Ge2Bi2S5 (space group Cm, No. 8) was studied in PBEsol, where its calculated energy gap equals 0.44 eV.
a rocksalt NaCl(110) slab (film 9.9 angstroms in thickness) was studied in PBE, where its calculated energy gap equals 4.32 eV. In the lab, bulk NaCl (NaCl structure, Fm-3m) shows a band gap of 8.61 eV.
Within LDA, a NbTi3N4(11-20) slab (space group R-3m, No. 166) (film 4.5 angstroms in thickness) is found to have a calculated energy gap of 0.00 eV.
a Pd(111) slab (space group Fm-3m, No. 225) (film 18.2 angstroms in thickness) was studied in PBE, where its calculated energy gap equals 0.00 eV. Experiment gives bulk Pd (Fm-3m) a band gap of 0 eV (a metal, no gap).
α-cristobalite SiO2 was studied in HSE06@PBE, where its calculated energy gap equals 7.63 eV. In the lab, SiO2 (hexagonal, P3121) shows a band gap of 8.9 eV (direct).
Within r2SCAN, a fcc Cu(110) slab (film 5.1 angstroms in thickness) is found to have a calculated energy gap of 0.00 eV. In the lab, bulk Cu (Fm-3m) shows a band gap of 0 eV (a metal, no gap).
Within PBE, a film with its surfaces parallel to the (001) planes of Au (thickness ≈ 12 Å, In substituted for the outermost Au) is found to have a calculated energy gap of 0.00 eV.
Within PBE, the (10-11) surface of Li3Bi (space group P63/mmc) (11.2 Å film) is found to have a calculated energy gap of 0.62 eV. Measurements on bulk Li3Bi (Fm-3m) find a band gap of 0.7 eV (thermal gap).
Within r²SCAN+rVV10, an atomically thin sheet of C (space group R-3m, No. 166) (2-layer) is found to have a calculated energy gap of 0.00 eV. Experiment gives C (graphene) a band gap of 0.0 eV (monolayer, large-area graphene, zero-gap).
Within HSEsol, SnCeSr2O6 (space group P4/mmm, No. 123) is found to have a calculated energy gap of 4.51 eV.
a Zn3STe2(100) slab (space group I-4m2, No. 119) (film 4.2 angstroms in thickness) was studied in HSE06, where its calculated energy gap equals 2.75 eV.
MoWSeTe3 (space group Pm, No. 6) was studied in PBEsol, where its calculated energy gap equals 0.81 eV.
GeSb2Se2Te2 (space group R3m, No. 160) was studied in PW91, where its calculated energy gap equals 0.26 eV.
a TiHfN2(010) slab (space group C2/m, No. 12) (film 6.1 angstroms in thickness) was studied in LDA, where its calculated energy gap equals 0.00 eV.
Within HSE06@PBE, an AlGa2P3(100) slab (space group Imm2, No. 44) (film 5.8 angstroms in thickness) is found to have a calculated energy gap of 1.09 eV.
The (001) facet of naquite (FeSi) (film 4.4 angstroms in thickness) was studied in HSE06, where its calculated energy gap equals 0.00 eV. When bulk FeSi (B20, P213) is measured, the band gap is 0.06 eV (approximate value).